First-principles data

intermetallic ThRhSn in #189 by DFT-r2SCAN -> volume 22.6 Å³ per atom
Ir3Si2 (iridium silicide) in #164 by DFT-r2SCAN -> volume 14.1 Å³ per atom
Sc4SnTe4 (scandium tin telluride) in #12 by r2SCAN+rVV10 -> volume 27.8 Å³ per atom
Ca16N8IF7 in P-1 by DFT-HSE06 -> volume 16.8 Å³ per atom
RbBC4N4 (rubidium tetracyanoborate) in #88 by r2SCAN+rVV10 -> volume 19.9 Å³ per atom
TiBe2 (titanium diberyllide) in #191 by r2SCAN+rVV10 -> volume 11.3 Å³ per atom
calcite-type scandium orthoborate in #167 by r2SCAN+rVV10 -> volume 9.9 Å³ per atom [expt.: volume = 9.93 Å³/atom (diffraction)]
Li2Si3O7 (lithium trisilicate) in #57 by DFT-r2SCAN -> volume 11.9 Å³ per atom [expt.: volume = 11.95 Å³/atom (298 K, diffraction)]
WP (tungsten monophosphide) in #187 by DFT-r2SCAN -> volume 14.5 Å³ per atom [expt.: WP (Pnma): volume = 14.39 Å³/atom (diffraction)]
CaYSi2 (calcium yttrium silicide) in #51 by DFT-r2SCAN -> volume 22.5 Å³ per atom
TaMnSi in P-62m by DFT-r2SCAN -> volume 14.0 Å³ per atom
TbAs3Te6 in P21/m by r2SCAN+rVV10 -> volume 30.0 Å³ per atom
MnTi3Se6 (manganese titanium selenide) in #148 by r2SCAN+rVV10 -> volume 20.7 Å³ per atom
L21 Ni2ZrGa, spin-restricted by DFT-r2SCAN -> volume 13.9 Å³ per atom [expt.: Ni2ZrGa (Fm-3m): volume = 14.21 Å³/atom (diffraction)]
intermetallic Li2CuAl2 in #166 by DFT-r2SCAN -> volume 13.7 Å³ per atom
Mn6AlGe (manganese aluminum germanide) in #12 by r2SCAN+rVV10 -> volume 12.9 Å³ per atom
ZrSn(BO3)2 in R-3 by DFT-r2SCAN -> volume 12.2 Å³ per atom
Zr(SO4)2 in Pnma by r2SCAN+rVV10 -> volume 11.6 Å³ per atom [expt.: volume = 11.60 Å³/atom (diffraction)]
CaGeN in #164 by DFT-r2SCAN -> volume 18.3 Å³ per atom
kanonaite (MnAlSiO5) by r2SCAN+U -> volume 11.5 Å³ per atom
Gd3In5O12 (gadolinium indium oxide) in #230 by DFT-r2SCAN -> volume 14.0 Å³ per atom
Ba2TaN3 in C2/c by DFT-r2SCAN -> volume 20.3 Å³ per atom
GaSiO3 in P-31m by DFT-PBEsol -> volume 11.5 Å³ per atom
CaIn5O8 in F-43m by DFT-r2SCAN -> volume 14.2 Å³ per atom
Sr5Tl3 in I4/mcm by DFT-PBEsol -> volume 37.8 Å³ per atom
GeSb2Te4 (GST-124) in #160 by vdW-DF-cx -> volume 30.3 Å³ per atom
Li2BaAs (lithium barium arsenide) in #129 by r2SCAN+rVV10 -> volume 26.9 Å³ per atom
La12In20O47S in #1 by DFT-HSE06 -> volume 15.0 Å³ per atom
Cd3BeTe4 (cadmium beryllium telluride) in #215 by r2SCAN+rVV10 -> volume 31.2 Å³ per atom
Ca7ZnV8O16 (calcium zinc vanadium oxide) in #12 by DFT-HSE06 -> volume 11.3 Å³ per atom
3R β-cuprous thiocyanate by DFT-HSE06 -> volume 17.9 Å³ per atom [expt.: CuSCN (Pbca): volume = 16.53 Å³/atom (diffraction)]
AgAl7W12O48 in P1 by DFT-r2SCAN -> volume 15.4 Å³ per atom